DFT results

Cl₆W (space group R3̄, #148) by r²SCAN+rVV10 -> volume 25 Å³/atom [measured: volume 25.50 Å³/atom (diffraction)]
Bi₄GeTe₇ (space group P3̄m1, #164) by revPBE (remark: it relaxed far from the starting structure) -> volume 45 Å³/atom